Calculated properties

- LiPbPuCl6 (space group P-31c): r²SCAN+rVV10 formation energy from the elements -2.02 eV atom⁻¹
- Ag7MgF12 (space group R-3): r2SCAN logarithmic derivative of the magnetic moment with respect to volume 0.08, K 22.2 GPa
- Sr5Zn2Al (space group I4/mcm): r2SCAN abs(C_Q) for Al 2.42 MHz, highest ν_NQR(Al) 0.726 MHz
- Mn3Fe (space group Cmmm): r2SCAN L* (CIELAB colour) 82, CIELAB a* -2, CIELAB b* 1, C*_ab 2
- HfRhAuZn (space group I-4m2): r2SCAN ε_2^inter(0.5 eV) 53, ε_2^inter(0.75 eV) 36, ε_2^inter(1 eV) 31, ε_2^inter(1.25 eV) 30, ε_2^inter(1.5 eV) 28, ε_2^inter(2 eV) 26
- CaPt2Au3 (space group P6/mmm): r2SCAN plasma energy 5.13 eV, rms band velocity at the Fermi level 8.27 ×10⁵ m/s, ρ_0 × λ 16.2 ×10⁻¹⁶ Ω m², minimum unscreened plasma frequency 4.87 eV, largest principal plasma frequency 5.62 eV, ρλ product along the best axis 13.9 ×10⁻¹⁶ Ω m²
- Co2Te3O8 (space group C2/c): r²SCAN+U shear modulus of elasticity 29.1 GPa, modulus of elasticity in tension 73.9 GPa, negative ratio of transverse to axial strain 0.27, volumetric mass density 5.46 g cm⁻³, K 53.0 GPa, A_U 0.57 [experiment: bulk modulus 40 GPa (powder, synchrotron X-ray diffraction in neon)]
- NaLi2Ba3H9 (space group P-3m1): r²SCAN shifted to the HSE06 gap energy at which direct absorption first reaches 1 per micrometre 3.65 eV, calculated absorption edge offset above E_g 0.47 eV, energy at which direct absorption first reaches 10 per micrometre 4.37 eV, direct-transition absorption coefficient α(589 nm) 0.00 per μm, limiting efficiency of a 0.5-micrometre-thick solar cell based on the direct absorption spectrum 0.6 %
- Sc2PtGa3 (space group Fmmm): r2SCAN resistivity–mean free path product along the worst axis 33.9 ×10⁻¹⁶ Ω m²
- Rh3Bi14 (space group Fddd): r²SCAN+rVV10 Fermi-level density of states g(E_F) in the presence of SOC 0.44 per eV per atom
- Na2SnGeO5 (space group P4/nmm): r²SCAN shifted to the HSE06 gap long-wavelength refractive index 1.74, high-frequency dielectric constant ε_∞ 3.02, n(589 nm) 1.77, birefringence in the long-wavelength limit 0.022, birefringence at 589 nm 0.021, Abbe number (ν_d) 29
- stannite Ag2CdSnS4: r²SCAN with spin–orbit coupling valence-band spin splitting Δ_v 1 meV, linear spin-splitting coefficient for holes 0.11 eV Å, SOC-induced conduction-band spin splitting 1 meV, conduction band spin splitting parameter α_c 0.15 eV Å
- Li2SrGeO4 (space group P3121): r2SCAN VB1–VB2 splitting 0.00 eV
- MgCoP2O7 (space group P-1): r²SCAN+U shifted to the HSE06 gap energy at which direct absorption first reaches 1 per micrometre 4.88 eV, calculated absorption edge offset above E_g 0.03 eV, energy at which direct absorption first reaches 10 per micrometre 7.09 eV, direct-transition absorption coefficient α(589 nm) 0.00 per μm, limiting efficiency of a 0.5-micrometre-thick solar cell based on the direct absorption spectrum 0.0 %
- KAmSe2 (space group R-3m): r²SCAN+rVV10 mean atomic volume 29.9 Å^3/atom
- La8RhSb2 (space group C2/m): r2SCAN density of electronic states at ε_F 0.75 per eV per atom